cobalt platinum silicide (CoPtSi$_{2}$) in Pmc2$_{1}$, Mn replacing Co (MnCo), 1 out of 8
functional: DFT (PBE)
lattice parameter a: 3.366 Å
b lattice parameter: 6.004 Å
lattice parameter c: 5.349 Å
average nearest-neighbor distance at the 10-coordinate dopant site: 2.545 Å
volume change per atom: 0.260 %

ordered W$_{0.5}$Mo$_{0.5}$SSe in P3m1, neutral Se interstitial ($\mathrm{Se_{i}}$), 24 atoms per supercell, pure elements as reference
functional: PET-OMat-S+D3(BJ) (machine-learned potential)
energy of formation: 3.19 eV

3R-MoSSe, sheet, 4 monolayers
functional: rVV10
cleavage energy: 0.57 J/m²

Janus PtSSe in P3m1, sheet, 1 monolayer
functional: PBE+D3(BJ)
cleavage energy: 0.65 J/m²

CsCNS(100) in Pnma, 4.0 Å thick
functional: DFT (PBE)
valence band maximum below the vacuum level: 5.42 eV

ordered Hf$_{0.5}$Ti$_{0.5}$NiSn(110) in Pmn2$_{1}$, 11.5 Å thick
functional: DFT (PBE)
CBM depth below vacuum: 4.06 eV

GaAl3N4 in P-43m
functional: revPBE+D3(BJ)
calculated largest energy gap near the Fermi level: 3.471 eV
calculated occupied-unoccupied gap: 3.471 eV
experiment: Al0.75Ga0.25N (alloy, wurtzite, P63mc): band gap = 5.25 eV (film, 300 K, deep-UV photoluminescence)

indium gallium antimonide (In$_{2}$GaSb$_{3}$) in Cm, Ge replacing Ga (GeGa), 1 out of 5
functional: DFT (r2SCAN)
lattice parameter a: 7.868 Å
b lattice parameter: 13.63 Å
lattice parameter c: 4.563 Å
average nearest-neighbor distance at the 4-coordinate dopant site: 2.719 Å
volume change per atom: 1.185 %

zinc-blende cadmium(II) sulfide(110), 14.5 Å thick
functional: PBE+D3
valence band maximum below the vacuum level: 6.00 eV
experiment: CdS (phase not stated): ionisation energy = 6.7 eV (single crystal, (110) face, 1x1 surface)

intermetallic CoRhAl(11-20) in P3m1, 5.4 Å thick
functional: DFT (PBEsol)
γ$_{surf}$: 2.20 J/m²

orthorhombic germanium monosulfide in Pnma, sheet, 2 monolayers
functional: HSE06@PBE
calculated E$_{g}$ (direct): 2.112 eV
experiment: bulk GeS (Pnma): smallest direct gap = 1.7 eV (single crystal, 20 K, photoreflectance)

RhIr3O8 in Cmmm, Bi substituting for Ir (site 2 of 2), 1 in 6
functional: DFT (PBEsol)
DOS near E$_{F}$ (about ±0.4 eV): 0.501 states/eV per atom

PtNiGeSi in Pmn21, (100) surface, 3.5 Å film
functional: PW91
remark: doubtful: it includes the strain energy of another functional's geometry
γ$_{surf}$: 0.98 J/m²

wurtzite BeO in P63mc, neutral Be vacancy, under +2.4% of biaxial strain in the (0001) plane, 36-atom cell, Be-rich
functional: DFT (r2SCAN)
remark: doubtful: it includes the strain energy of another functional's geometry
energy of formation: 9.01 eV

ordered AlSb$_{0.25}$P$_{0.75}$ in P-43m
functional: WC
calculated largest energy gap near the Fermi level: 0.422 eV
calculated occupied-unoccupied gap: 0.422 eV

c-silicon
functional: HSE06@PBE
calculated bandgap energy: 1.14 eV
experiment: band gap = 1.17 eV (0 K)

zinc-blende GaSb in F-43m, In substituting for Ga, 1 in 16
functional: DFT (r2SCAN)
ΔE$_{sub}$: 0.10 eV

BN in P-6m2, sheet, 1 layer
functional: hybrid DFT (HSE06)
calculated E$_{g}$ (direct): 6.062 eV
experiment: BN (hexagonal layered, P63/mmc): smallest direct gap = 6.36 eV (film, 300 K, photocurrent excitation spectroscopy)

WCrGe$_{2}$Si$_{2}$ in Amm2, As replacing Si (AsSi) (next to 3 Cr, 5 Ge and 2 W), 1 out of 12
functional: DFT (PBEsol)
DOS near E$_{F}$ (about ±0.4 eV): 0.276 states/eV per atom

α-aluminium hydride
functional: DFT (PBE)
enthalpy of formation: 0.00 eV/atom
experiment: formation enthalpy = -12 kJ/mol (298 K, calorimetry)

MgZnO2 in R-3m
functional: PW91
enthalpy of formation: -2.16 eV/atom

lithium hafnium oxide (Li$_{6}$Hf$_{2}$O$_{7}$) in C2/c, Y replacing Hf (YHf), 1 out of 4
functional: DFT (r2SCAN)
calculated largest energy gap near the Fermi level: 4.550 eV
calculated occupied-unoccupied gap: 0.000 eV

tantalum tin sulfide (TaSnS$_{2}$) in P6$_{3}$/mmc, I replacing S (IS), 1 out of 16
functional: SevenNet-l3i5 (machine-learned potential)
ΔE$_{sub}$: 1.66 eV

ordered Zr$_{0.5}$Ti$_{0.5}$Si in P2$_{1}$/m
functional: PW91
remark: doubtful: it includes the strain energy of another functional's geometry
enthalpy of formation: -0.80 eV/atom

ordered Zr$_{0.5}$Ti$_{0.5}$GeO$_{4}$ in Immm, neutral Zr-site vacancy (VZr), 48 atoms per supercell, pure elements as reference
functional: DFT (PBEsol)
energy of formation: 15.87 eV

intermetallic Al$_{2}$Cu, (110) film, thickness ≈ 8 Å, Sn substituted for the outermost Al
functional: DFT (PBE)
remark: doubtful
DOS near E$_{F}$ (about ±0.2 eV): 0.315 states/eV per atom

WVS4 in P-6m2, Sb substituting for V, 1 in 4
functional: PBE+D3(BJ)
DOS near E$_{F}$ (about ±0.4 eV): 0.328 states/eV per atom
net magnetic moment of the simulation cell (spin only): 0.004 μB
maximum spin magnetic moment on a single atom: 0.001 μB

Ga$_{2}$NAs(110) in C2/m, 6.8 Å thick
functional: DFT (PBEsol)
γ$_{surf}$: 0.98 J/m²

intermetallic Zr$_{3}$Al(111) in Pm-3m, 10.1 Å thick
functional: DFT (PBE)
average distance from each atom to its closest neighbor: 3.012 Å
height difference between the highest and lowest nuclei in the film: 7.548 Å
shortest interatomic contact: 2.980 Å

Si2CGe in R3m, (11-20) surface, 6.9 Å film
functional: revPBE
work function Φ: 4.28 eV

palladium ditelluride in P-3m1, neutral O interstitial ($\mathrm{O_{i}}$), 27-atom cell, Te-rich growth conditions
functional: MACE-MPA-0 (machine-learned potential)
energy of formation: -0.33 eV

ordered Hf$_{0.5}$Zr$_{0.5}$N(100) in Pmmn, 9.4 Å thick
functional: DFT (PBEsol)
γ$_{surf}$: 2.81 J/m²